Calculated properties

SevenNet-0 (machine-learned potential) gives W2MoCo (Fm-3m, No. 225) (ε_[111] = -0.8%, uniaxial) a volume of 14.8 Å^3/atom. PET-MAD-S 1.6 (machine-learned potential) gives GaAlBN3 (P3m1) a volume of 9.2 Å^3/atom. rSCAN gives Pb2ZrSnO6 (Fm-3m) a volume of 13.9 Å^3/atom. PBE+D3(BJ) predicts that Ge4SSe7 (Pm) has a volume of 21.9 Å^3/atom. SevenNet-0 (machine-learned potential) gives Mg2AgSn2 (I41/amd, No. 141) (remark: doubtful: it relaxed to a cell whose proportions differ from the given one's by over 8%) a volume of 24.1 Å^3/atom. PBEsol+D3 gives GeSi4C5 (R3m) a volume of 10.7 Å^3/atom. GGA-PBEsol gives CsCuCl3 (C2221, No. 20) (-0.5% (001) biaxial strain) a volume of 25.5 Å^3/atom. When unstrained CsCuCl3 (P6122) is measured, the volume is 26.94 Å³/atom (diffraction). PW91 predicts that ordered Hf0.5Ti0.5Si2 (Amm2, No. 38) (-1.5% (001) biaxial strain) has a volume of 15.3 Å^3/atom. PBE+U predicts that Cd2SeTe (P-4m2) has a volume of 33.0 Å^3/atom. GFN1-xTB (tight binding) predicts that ordered Ga0.8Al0.2P0.8As0.2 (Imm2, No. 44) (-1.6% (001) biaxial strain) has a volume of 22.1 Å^3/atom. rev-vdW-DF2 predicts that HfSnSe4 (P-3m1, No. 164) has a volume of 26.3 Å^3/atom. PET-MAD-S 1.6+D3(BJ) (machine-learned potential) gives ordered Ti0.5Zr0.5S2 (P3m1, No. 156) (ε_[11-20] = +0.75%, uniaxial) a volume of 21.3 Å^3/atom. PET-OMat-S (machine-learned potential) predicts that TlSe-type In0.5Ga0.5Se (+1.5% (110) biaxial strain) has a volume of 27.3 Å^3/atom. r²SCAN predicts that zinc-blende HgSe (F-43m, No. 216) has a volume of 29.7 Å^3/atom. Experimentally, it has a volume of 27.98 Å³/atom (diffraction). GFN1-xTB (tight binding) gives ordered In0.5Ga0.25Al0.25P (P3m1, No. 156) (ordering with P3m1 symmetry, 40% of pairs unlike) a volume of 23.9 Å^3/atom. MACE-MPA-0 (machine-learned potential) gives CoAgNi2Ge4 (Pm, No. 6) a volume of 14.8 Å^3/atom.